DFT results

Ti2N2S in I4/mmm, No. 139 by HSE06 (remark: without LO-TO splitting) -> highest Γ-point phonon frequency 662 cm⁻¹
MoW2N6 in C222, at 1 GPa by PBEsol -> mean atomic volume 20.5 Å³ per atom
V4SiSnC2 in P-6m2, on the lattice of V4GaSnC2 by r2SCAN -> avg. NN distance r_NN 2.217 Å, average distance from the Si site to its 12 nearest neighbors 2.791 Å
indium aluminum oxide (InAlO3) in P63/mmc, No. 194, at 3 GPa by SevenNet-l3i5 (machine-learned potential) -> lowest optical phonon frequency at Γ (imaginary shown as negative) 91.67 cm⁻¹
magnesium cadmium zinc oxide (Mg2CdZnO4) in I-42m, No. 121 by PET-OMAD-S+D3(BJ) (machine-learned potential) -> lowest optical phonon frequency at Γ (imaginary shown as negative) 122.6 cm⁻¹, average lattice thermal conductivity at 300 K 20.40 W/m-K, 300 K lattice thermal conductivity (LTC) transverse to the c axis 23.00 W/m-K, κ_L along the c axis at 300 K 15.19 W/m-K, orientation-averaged phonon thermal conductivity at 300 K for isotopically pure material 21.39 W/m-K
Ga3PAs2 in I4/mmm by PBEsol -> calculated E_g 0.00 eV
atokite (SnPd3) by PBEsol -> mean atomic volume 15.7 Å³ per atom [experimental value: volume = 15.71 Å³/atom (diffraction)]
GaNb2C MAX phase, (0001) in-plane biaxial strain of +1.5% by HISS -> mean atomic volume 14.4 Å³ per atom
Rb2CuBi in Cmcm by MACE-MPA-0 (machine-learned potential) -> bulk elastic modulus 14 GPa
TaK3S2Se2 in Fmm2, No. 42 by r2SCAN -> orientationally averaged effective hole mass (harmonic average) 1.131 mₑ
Ca2AsSb2 in Immm, No. 71 by PBEsol (remark: without LO-TO splitting) -> highest Γ-point phonon frequency 220 cm⁻¹
Ti6N in P-31m, +0.5% biaxial strain in the (0001) plane by MS2 -> density of states N(E) averaged over approximately E_F ± 0.2 eV 0.738 states/eV per atom
Ga5N4As in Imm2, No. 44, in the Al5N4As lattice by r2SCAN -> density of states N(E) averaged over approximately E_F ± 0.2 eV 0.081 states/eV per atom
tungsten arsenide (WAs2) in C2/m, No. 12, ε_biax = +2.4% in the (010) plane, all other strains zero by r2SCAN+SOC -> density of states N(E) averaged over approximately E_F ± 0.2 eV 0.374 states/eV per atom
Ag-Cu-Al compound Ag2Cu3Al3 in R32, No. 155, in the Ag2Zn3Al3 lattice by HSE06 -> density of states N(E) averaged over approximately E_F ± 0.2 eV 0.324 states/eV per atom
potassium sodium magnesium arsenide (KNaMg2As2) in P4mm, No. 99 by PBEsol (remark: doubtful) -> total (electronic + ionic) dielectric constant 15.7
potassium sodium niobium oxide (KNaNb2O6) in Pm, No. 6 by r2SCAN (remark: doubtful: two programs disagree under PBEsol) -> lowest optical phonon frequency at Γ (imaginary shown as negative) 43.43 cm⁻¹
strontium hafnium oxide (SrHfO3) in R-3, No. 148 by r2SCAN -> total (electronic + ionic) dielectric constant 12.5 [experimental value: SrHfO3 (orthorhombic perovskite, Pnma): static permittivity = 26.2 (300 K, parallel-plate capacitance)]
ordered Hf0.5Ti0.5C in Pmmn, No. 59 by PBEsol (remark: without LO-TO splitting) -> highest Γ-point phonon frequency 682 cm⁻¹
Zr-Mo-Rh compound Zr2MoRh in P4/mmm, No. 123, in the Zr2MoAg lattice by PBEsol -> 300 K lattice-scattering resistivity in the basal plane 32.33 μΩ·cm, ρ_c (phonon-limited, 300 K) 34.21 μΩ·cm, λ_ep 0.592, mean free path of electrons at 300 K 4.330 nm
CdI2-type HfS2, uniaxial [11-20] strain of +0.75% by r2SCANh -> calculated E_g^dir 2.808 eV
Pb2ScNbO6 in P4/mmm by PBEsol (remark: doubtful) -> electron effective mass m* 0.43 mₑ
HfAsN in P4/nmm, No. 129 by TM -> mean atomic volume 16.0 Å³ per atom
AgAsSe in P-3m1 by r2SCAN -> ρλ product along [001] 58.86 10⁻¹⁶ Ω m²